Re5Ga (Cmmm), ε_biax = +3% in the (100) plane | PBEsol | volume 14.9 Å³ per atom
Ta8Al (I4/mmm), ε_biax = +0.5% in the (001) plane | PET-OMAD-S (machine-learned potential) | volume 17.5 Å³ per atom
Ca2NiAuIn4 (Amm2) | HSE06 (remark: without LO-TO splitting) | top optical phonon 193 cm⁻¹
Be3Mn3Se4Te2 (P3m1) | r2SCAN+rVV10 (remark: not the ground state) | net moment 1.24 μB per atom
Ag2ZnHfTe4 (I-4) | r2SCAN+SOC (remark: doubtful: it includes the strain energy of another functional's geometry) | energy of formation -0.43 eV per atom
Pd4Cu (Fmmm) | WC | density of states within about 0.4 eV of the Fermi level 1.456 states/eV per atom
LiIrSe2 (R-3m) | r2SCAN+D3(BJ) (remark: doubtful) | static permittivity 27.8
α-Ti (P63/mmc) | HSE03 | density of states within about 0.2 eV of the Fermi level 0.664 states/eV per atom | mean Fermi velocity 3.757 10⁵ m/s
BP (P4_2/mnm) | PBEsol | lowest optical phonon at the zone centre (negative if imaginary) 85.21 cm⁻¹
NiB (P6_3/mmc) | r2SCAN+rVV10 | calculated band gap 0.00 eV [measured: NiB (Cmcm): band gap = 0 eV (metallic, no gap)]
Cd2ZnSe3 (Cmc2_1) | GW (G0W0@r2SCAN) | calculated band gap 1.76 eV [measured: Cd2ZnSe3 (alloy, P63mc): band gap = 1.99 eV (295 K, photoluminescence)]
2H-ZnSe, ε_biax = -4.5% in the (10-10) plane | r2SCAN+D4 | static permittivity 8.8 [measured: unstrained ZnSe (zincblende, F-43m): static permittivity = 9.2]
TiMoS3Se (P3m1), +1.5% axial strain in the [11-20] direction | HSE06+D3(BJ) | density of states within about 0.2 eV of the Fermi level 0.172 states/eV per atom | energy relative to the unstrained cell 2.244 meV/atom | uniaxial stress, positive in tension 2.664 GPa
HfGeO4 (I4_1/amd) | LDA | elastic Debye temperature 517.6 K
chalcopyrite CuInSe2 | r2SCAN | shear modulus (Hill average) 23.14 GPa | Young's modulus (Hill average) 61.66 GPa | elastic constant C11 78.85 GPa | elastic constant C12 51.69 GPa | elastic constant C13 52.55 GPa | elastic constant C33 80.94 GPa [measured: shear modulus = 21.81 GPa (polycrystal, 295 K, from pulse-echo speeds of sound), Young's modulus = 68.8 GPa (chalcopyrite, ultrasound)]
Ag2ZnSiSTe3 (Cm) | rMS-RPBEl | volume 27.7 Å³ per atom
TaSn3S5Se3 (Pm) | rVV10 | bulk modulus 33 GPa
Mo3Si4Ge2 (C2) | r2SCAN | mean distance from Si to its 10 nearest neighbours 2.645 Å | mean distance from Ge to its 10 nearest neighbours 2.656 Å
CaZrIr2 (P4/mmm) | MACE-MPA-0 (machine-learned potential) | bulk modulus 117 GPa
hcp Au (P63/mmc), +1% uniaxial strain along [11-20] | LDA (remark: doubtful: the k-mesh, or the interpolation on it, may be too coarse) | energy relative to the unstrained cell 0.700 meV/atom | uniaxial stress, positive in tension 1.369 GPa
ZrRhAu2 (P4/mmm) | HISS | volume 17.0 Å³ per atom
Zr2SnN (R3m) | PET-OMat-S (machine-learned potential) | energy of formation -1.16 eV per atom
Sr4AsBiO (I4mm), in the unit cell of Sr4SbBiO | r2SCAN (remark: without LO-TO splitting) | top optical phonon 299 cm⁻¹
Hf2Ni2GaSb (I-42d) | HSE06 | energy of formation -0.77 eV per atom
TiVMoCu (F-43m) | PBEsol | elastic constant C44 71.80 GPa | Drude plasma energy (mean over directions) 4.236 eV | resistivity times mean free path, ρλ (mean over directions) 7.922 10⁻¹⁶ Ω m² | Poisson's ratio (Hill average) 0.364 | longitudinal speed of sound in a polycrystal 5.845 km/s | transverse speed of sound in a polycrystal 2.700 km/s
B2 MnPd (Pm-3m), +2.4% biaxial strain in the (001) plane | PBEsol (remark: not the ground state) | lowest optical phonon at the zone centre (negative if imaginary) 195.5 cm⁻¹
LaCdGa2Al (I-4m2) | HSE06 | volume 21.5 Å³ per atom
Sc3GaAl2N6 (P-3m1) | PBEsol | static permittivity 35.2
Ba2CoGe (Cm) | HSEsol (remark: doubtful) | largest spin moment on one atom 2.003 μB
hexagonal CdS, -1% axial strain in the [11-20] direction | PET-OMAD-S (machine-learned potential) | mean lattice thermal conductivity at 300 K 14.52 W/(m K) | lattice thermal conductivity across the c axis at 300 K 13.66 W/(m K) | lattice thermal conductivity along the c axis at 300 K 16.25 W/(m K) | mean lattice thermal conductivity at 300 K with a single isotope of each element 15.29 W/(m K) [measured: unstrained CdS (P63mc): thermal conductivity = 15.9 W/(m K) (287 K), thermal conductivity = 20 W/(m K) (along c, 300 K); unstrained CdS (greenockite, P63mc): thermal conductivity = 14 W/(m K) (in the basal plane)]
layered LiMoO2 (R-3m), at 4 GPa | vdW-DF3-opt1 | calculated band gap 0.00 eV
CuAgB2S2Se2 (C2), ε_biax = +0.8% in the (010) plane | r2SCAN | energy relative to the unstrained cell 0.709 meV/atom | mean in-plane stress, positive in tension 0.853 GPa